DFT results

Experiment gives NbN (Fm-3m) a C44 of 117 GPa (295 K, neutron scattering).
Task: estimate the optB86b-vdW result for NbN (space group Fm-3m).
Answer: C33 710 GPa, C44 73.6 GPa and C66 73.6 GPa